As measured, Cd0.5Zn0.5S0.5Se0.5 (wurtzite, P63mc) has a band gap of 2.45 eV (film, 300 K, optical transmission). Calculations on ordered Cd₀.₅Zn₀.₅S₀.₅Se₀.₅ [#156] with HSE06@PBE yield a calculated smallest direct gap of 1.412 eV.
With PBE, we obtain for NiCu₃TlAs₁₀ [#160] a maximum site-projected spin moment of 0.000 μ_B.
Calculations on TaSiC2 [P3m1] (+0.75% uniaxial strain along [0001]) with PBE yield a D(E) averaged from about 0.4 eV below to about 0.4 eV above E_F of 0.360 states/eV per atom, an energy relative to the unstrained structure of 0.667 meV/atom and a longitudinal stress in uniaxial tension (+) or compression (−) of 2.311 GPa.
With PBE+U, we obtain for LiBiCrO₄ [#95] an a-axis length of 6.497 Å and a lattice parameter c of 8.693 Å.
Calculations on CaLaPd₄Ge₄ [#12] (+3% strain along the [010] axis, no transverse cell relaxation) with PBE yield a D(E) averaged from about 0.2 eV below to about 0.2 eV above E_F of 0.521 states/eV per atom.
With vdW-DF-cx, we obtain for FeGa3 [P42/mnm] a calculated smallest direct gap of 0.641 eV.
With r2SCAN, we obtain for W₃Ge₂Si₄ [#8] (+0.75% (001) biaxial strain) a D(E) averaged from about 0.2 eV below to about 0.2 eV above E_F of 0.097 states/eV per atom, an energy relative to the unstrained structure of 2.429 meV/atom and an average of the two in-plane principal stresses (tension taken as positive) of 3.718 GPa.
With SevenNet-0 (machine-learned potential), we obtain for LiNbO2S [Cc] (+2.25% biaxial strain in the (001) plane) a V/N of 14.3 Å³/atom.
With MACE-MPA-0 (machine-learned potential), we obtain for Sc₄Al₃N₇ [#71] (+1.2% (001) biaxial strain) a V/N of 10.5 Å³/atom.
With revPBE, we obtain for a sheet of YInTe2Cl2 (+2.4% biaxial strain in its plane) (remark: doubtful) an ionization potential of 5.85 eV.
Calculations on ZrTi3O8 [P3m1] with r2SCAN (remark: doubtful: it includes the strain energy of another functional's geometry) yield an enthalpy of formation of -3.27 eV per atom.
With PBEsol, we obtain for PdAu [R-3m] (+0.5% biaxial strain in the (0001) plane) (remark: doubtful) a D(E) averaged from about 0.2 eV below to about 0.2 eV above E_F of 0.662 states/eV per atom.
With PBE+D3(BJ), we obtain for Ti₂SiTe₆ [#12] a smallest first-neighbour distance of titanium of 2.730 Å and a longest Ti bond length in the first coordination shell of 2.784 Å.
Calculations on an atomically thin sheet of tungsten(IV) selenide (biaxially strained in plane by +2%) with PBE yield a CBM depth below vacuum of 3.85 eV.
With r2SCAN, we obtain for ordered Sn₀.₅Si₀.₅O₂ [#9] (uniaxial strain ε = -1.2% along [010]) an a-axis length of 9.689 Å, a unit-cell parameter b of 4.971 Å, a lattice parameter c of 8.895 Å, a density of 3.617 g/cm^3, an average nearest-neighbor distance of 1.669 Å and a smallest first-neighbour distance of silicon of 1.605 Å.
Experimentally, MgSiO3 (enstatite, Pbca) has a band gap of 8.8 eV (300 K, normal-incidence specular reflectance). With HSE06, we obtain for MgSiO3 [Imm2] a calculated bandgap of 6.61 eV.